Calculated properties

Pr4Mn3GeO12 in P-1 | hybrid DFT (HSE06) | cell volume per atom: 12.2 A^3/atom
Mn2Tc3O8 in R3m | r2SCAN+U | cell volume per atom: 11.8 A^3/atom
Li3Be2V2F13 in P312 | DFT (r2SCAN) | cell volume per atom: 12.0 A^3/atom
NaPdZr2F11 in C2/m | DFT (PBE) | cell volume per atom: 15.6 A^3/atom [measured: volume 14.82 Å³/atom (diffraction)]